PET-OMat-S (machine-learned potential) gives Mo5 N8 W3 [No. 156] (+2.4% [0001] uniaxial strain) an atomic volume of 10 Å³ per atom.
r2SCAN meta-GGA gives Fe1 Mn1 Ti1 V1 [No. 99] an average band velocity magnitude at EF of 4.321 10⁵ m/s.
DFT (PBEsol) predicts that C1 Sn3 [No. 115] has an atomic volume of 24 Å³ per atom.
DFT (PBEsol) predicts that CV2 [P-3m1] (+1.5% biaxial strain in the (0001) plane) (remark: without LO-TO splitting) has a highest-frequency Γ mode without LO–TO splitting of 684 cm⁻¹.
DFT (PBE) gives Ba2 Bi1 O6 Ta1 [No. 148] (+2% [1-100] uniaxial strain) (remark: doubtful: the cells may differ in a second way, such as a distortion that only some of them made, so their differences needn't come from the stated change) a conduction-band effective mass of 0.48 m_e.
DFT (PBEsol) gives LiNa2CuTe2 [P-6m2] a stiffness matrix element C33 of 25.26 GPa and a stiffness matrix element C44 of 13.08 GPa.
HSE06 hybrid DFT gives W2S3Te [P-3m1] (P3m1 order with 5% unlike pairs) (remark: doubtful: it includes the strain energy of another functional's geometry) a relative energy vs. the P3m1 ordering with 20% heteroatomic pairs of 2.504 meV per atom.
Stillinger-Weber (force field) predicts that Hg6 S1 Se3 Te2 [No. 156] has a lowest optical phonon frequency at Γ (imaginary shown as negative) of 20.61 cm⁻¹.
DFT (PBEsol) predicts that Cd3 O6 Sn2 Zn1 [No. 99] (remark: doubtful: it includes the strain energy of another functional's geometry) has a heat of formation of -0.9 eV/atom.
Experimentally, Sn (I41/amd) has a volume of 27.05 Å³/atom (diffraction). GFN1-xTB (tight binding) gives hcp Sn [P63/mmc] an atomic volume of 20 Å³ per atom.
PET-OMAD-S+D3(BJ) (machine-learned potential) gives 6H-cadmium iodide [No. 164] ((0001) plane strained biaxially by +3%) a lowest optical phonon frequency at Γ (imaginary shown as negative) of 19.56 cm⁻¹.
DFT (PBEsol) predicts that Ba3 Ir1 Mn2 O9 [No. 160] (remark: doubtful) has a DOS near EF (about ±0.4 eV) of 0.304 states/eV per atom and a spin polarization P close to the Fermi level of -43.58 %.
DFT (PBEsol) gives Al6 Se7 [No. 11] an atomic volume of 21 Å³ per atom.
DFT (PBEsol) gives La1 Ru2 Si2 [No. 139] a (ρλ)_c of 9.041 10⁻¹⁶ Ω m².
DFT-LDA predicts that C1 Ge1 Pb1 S1 [No. 160] has an atomic volume of 18 Å³ per atom.
r2SCAN+rVV10 gives Mo2 Ni1 Pt4 Si5 [No. 6] a computed energy band gap of 0.0 eV.
DFT (PBEsol) gives C2 Si1 Ti1 [No. 156] ((0001) plane strained biaxially by -1.5%) a directional harmonic mean hole mass ⟨1/mh*⟩⁻¹ of 0.704 m_e, an elastic strain energy of 6.665 meV per atom and an avg. in-plane stress (+ = tension) of -6.233 GPa.
In experiments on Ca1 Cd2 Sb2 (P-3m1), a = 4.649, c = 7.597 Å (diffraction). DFT (PBE) predicts that Ca1 Cd2 Sb2 [No. 164] has a ρ of 5.719 g/cm^3, an average nearest-neighbor distance of 2.983 Å, an a of 4.722 Å, a cell length c of 7.644 Å and an avg. NN distance at the Ca site (6 neighbors) of 3.267 Å.
rev-vdW-DF2 predicts that CdCuO2 [P4/mmm] has a lowest optical phonon frequency at Γ (imaginary shown as negative) of -185.7 cm⁻¹.
DFT (PBEsol) gives Ga3 In2 P5 [No. 160] a conduction-band effective mass of 0.11 m_e.
rev-vdW-DF2 predicts that Mo3 S8 W1 [No. 44] ((010) plane strained biaxially by +2%) has an atomic volume of 18 Å³ per atom.
PET-MAD-S 1.6+D3(BJ) (machine-learned potential) predicts that 1T-HfSe2 [P-3m1] (remark: without LO-TO splitting) has a highest-frequency Γ mode without LO–TO splitting of 230 cm⁻¹.
DFT (PBEsol) predicts that Au1 Li1 Mg1 Sn1 [No. 216] has a stiffness matrix element C44 of 43.89 GPa and a Poisson's ratio from the Hill-averaged bulk and shear moduli of 0.373.
WC predicts that a sheet of germanium telluride has an electron affinity (EA) of 3.5 eV.